Compound, Space group, Method, Shear modulus μ [GPa], E-modulus [GPa], Poisson coefficient, ρ_calc [g/cm³], Bulk modulus [GPa], Universal anisotropy, expt.
Y2ScPtGa3Ge2, Amm2, r2SCAN, 38.3, 101, 0.32, 7.46, 91.7, 2.5, -
MnTi6Te2, P-62m, r2SCAN, 53.4, 138, 0.30, 6.25, 111, 0.42, -
zinc metagermanate (ZnGeO3), C2/c, r2SCAN, 49.0, 127, 0.30, 5.53, 83.8, 2.1, -
Th2Zn17-type Fe17Y2N3, -, r2SCAN, 88.0, 222, 0.26, 7.08, 154, 0.05, -
MnZnSr2O2S2, P3m1, r2SCAN, 31.4, 81.6, 0.30, 4.17, 67.2, 0.12, -
MnTeS4, P2/m, r2SCAN+rVV10, 21.8, 54.1, 0.24, 4.05, 26.5, 5.0, -
RhWTaTi, P4mm, r2SCAN, 67.1, 183, 0.37, 13.5, 227, 0.42, -
Zn4CuY5, P4/mmm, r2SCAN, 36.6, 92.8, 0.27, 5.74, 67.0, 0.31, -
Al2Sr2SiO7, P2_1, r2SCAN, 56.6, 144, 0.27, 3.79, 105, 0.17, -
RbVF4·2H2O, C2/c, r2SCAN+U, 10.7, 28.2, 0.31, 2.93, 23.2, 0.75, -
W4V3Ta, Pmmm, r2SCAN, 71.6, 197, 0.37, 14.7, 256, 0.40, -
RuNi3Y2Si4, P-4m2, r2SCAN, 89.6, 226, 0.26, 6.27, 157, 0.10, -
Al2S3, I41/amd, r2SCAN, 44.9, 113, 0.26, 2.68, 78.5, 1.0, Al2S3 (wurtzite): density 2550 kg/m³
GaAuPt2, P4/mmm, r2SCAN, 47.6, 132, 0.39, 17.6, 199, 0.32, -
MgSi16O32, P2/m, r2SCAN, 21.2, 46.8, 0.10, 1.98, 18.4, 7.8, -
GaAuCa2, Amm2, r2SCAN, 12.8, 35.0, 0.36, 5.59, 39.3, 3.5, -
Mn4YLaGe4, P4/mmm, r2SCAN, 54.3, 133, 0.23, 6.49, 81.5, 0.05, -
Au3Ho, Pmmn, r2SCAN, 31.6, 87.1, 0.38, 16.1, 116, 0.71, -
cubic aluminum fluoride, -, r2SCAN, 84.4, 210, 0.24, 3.00, 136, 0.96, "AlF3 (R-3c): bulk modulus 53.06 GPa (powder, 295 K, diamond-anvil X-ray diffraction); AlF3 (trigonal, R-3c): density 3.1 g/cm³"
Zn2Pt2RhMgY3, Amm2, r2SCAN, 34.8, 93.7, 0.35, 8.51, 101, 0.46, -
Cr4FeAgSe8, F-43m, r2SCAN, 28.2, 75.1, 0.33, 5.60, 74.2, 0.12, -
Y3SiS2, Immm, r2SCAN, 58.1, 142, 0.22, 4.39, 84.2, 0.59, -
Ti4O5, I4/m, r2SCAN+U, 99.8, 253, 0.27, 4.74, 180, 1.0, -
CaKAsO4, Cmcm, r2SCAN, 39.2, 99.6, 0.27, 3.45, 71.5, 0.36, -